DFT results

DFT-r2SCAN run on Lu3HfPd4 [Cm] finished: lattice constant a = 7.051 Å, lattice constant b = 9.005 Å, lattice constant c = 5.373 Å, density = 11.64 g/cm³, mean distance to the nearest neighbour = 2.771 Å, β of the conventional cell = 109.2 °
DFT-PBEsol run on strontium zinc phosphide (SrZn2P2) [#164], under 12 GPa pressure finished: lattice constant a = 3.890 Å, lattice constant c = 6.689 Å, density = 5.311 g/cm³, mean distance to the nearest neighbour = 2.451 Å, shortest distance from Zn to its first shell of neighbours = 2.345 Å, longest distance from Zn to its first shell of neighbours = 2.419 Å [experiment: SrZn2P2 (P-3m1) at ambient pressure: a = 4.1 Å (powder, Guinier X-ray diffraction)]
rVV10 run on Ti2Pt2S3Se5 [#6], +0.75% strain applied along the [001] axis finished: lattice constant a = 6.296 Å, lattice constant b = 3.636 Å, lattice constant c = 11.31 Å, density = 6.264 g/cm³, mean distance to the nearest neighbour = 2.501 Å, shortest distance from S to its first shell of neighbours = 2.445 Å
DFT-r2SCAN run on Ag2B2TeS2Se [#5], (001) biaxial strain, ε = +1.2% finished: lattice constant a = 10.42 Å, lattice constant b = 5.535 Å, lattice constant c = 6.099 Å, density = 5.619 g/cm³, mean distance to the nearest neighbour = 2.160 Å, shortest distance from S to its first shell of neighbours = 1.924 Å
DFT-r2SCAN run on cesium rubidium gold bromide (CsRb5Au2Br4) [#12], (001) biaxial strain, ε = -0.5% finished: lattice constant a = 8.517 Å, lattice constant b = 14.84 Å, lattice constant c = 8.599 Å, density = 4.122 g/cm³, mean distance to the nearest neighbour = 3.441 Å, shortest distance from Rb to its first shell of neighbours = 3.418 Å
DFT-r2SCAN run on Sr-Cu compound SrCu [#166] finished: lattice constant a = 4.288 Å, lattice constant c = 23.47 Å, density = 4.030 g/cm³, mean distance to the nearest neighbour = 2.830 Å, shortest distance from Sr to its first shell of neighbours = 3.185 Å, longest distance from Sr to its first shell of neighbours = 3.191 Å
DFT-r2SCAN run on Y2AlN3 [Immm] finished: lattice constant a = 3.249 Å, lattice constant b = 4.815 Å, lattice constant c = 9.771 Å, density = 5.362 g/cm³, mean distance to the nearest neighbour = 2.231 Å, mean distance from Al to its 6 nearest neighbours = 2.249 Å
DFT-r2SCAN run on ZrGe5N8 [#166] finished: lattice constant a = 5.947 Å, lattice constant c = 14.59 Å, density = 6.315 g/cm³, mean distance to the nearest neighbour = 1.944 Å
DFT-PBEsol run on Ag2PbBr4 [C2/m] finished: lattice constant a = 13.40 Å, lattice constant b = 4.482 Å, lattice constant c = 7.469 Å, density = 5.674 g/cm³, mean distance to the nearest neighbour = 2.656 Å, β of the conventional cell = 104.3 °
DFT-r2SCAN run on wurtzite BeO [#186] finished: lattice constant a = 2.690 Å, lattice constant c = 4.370 Å, density = 3.032 g/cm³, mean distance to the nearest neighbour = 1.643 Å, mean distance from Be to its 4 nearest neighbours = 1.645 Å [experiment: a = 2.7, c = 4.39 Å (hexagonal), density 3 g/cm³ (fiber)]
DFT-r2SCAN run on tungsten nitride (WN) [#186] finished: lattice constant a = 5.714 Å, lattice constant c = 5.735 Å, density = 16.21 g/cm³, mean distance to the nearest neighbour = 2.163 Å, mean distance from W to its 6 nearest neighbours = 2.190 Å [experiment: WN (phase not stated): density 15940 kg/m³, or 15.94 g/cm³]
DFT-HSE06 run on Ba2CdTeO6 [Fm-3m] finished: lattice constant a = 8.367 Å, density = 6.926 g/cm³, mean distance to the nearest neighbour = 2.162 Å
DFT-HSE06 run on BaAg2SnS3Se [#1] finished: lattice constant a = 6.494 Å, lattice constant b = 6.529 Å, lattice constant c = 6.563 Å, density = 5.074 g/cm³, mean distance to the nearest neighbour = 2.551 Å, mean distance from Ag to its 5 nearest neighbours = 2.803 Å
DFT-HSE06 run on Zn6SeSTe4 [#23] finished: lattice constant a = 4.256 Å, lattice constant b = 7.111 Å, lattice constant c = 18.88 Å, density = 5.891 g/cm³, mean distance to the nearest neighbour = 2.564 Å, shortest distance from S to its first shell of neighbours = 2.454 Å
DFT-HSE06 run on Ba3Sr3P3ICl2 [#8], (001) biaxial strain, ε = -1.2% finished: lattice constant a = 7.829 Å, lattice constant b = 13.56 Å, lattice constant c = 8.158 Å, density = 3.907 g/cm³, mean distance to the nearest neighbour = 3.097 Å, shortest distance from Cl to its first shell of neighbours = 3.320 Å
DFT-r2SCAN run on Ag2CdGeSe2Te2 [#5] finished: lattice constant a = 13.77 Å, lattice constant b = 6.133 Å, lattice constant c = 6.107 Å, density = 5.793 g/cm³, mean distance to the nearest neighbour = 2.549 Å, β of the conventional cell = 115.2 °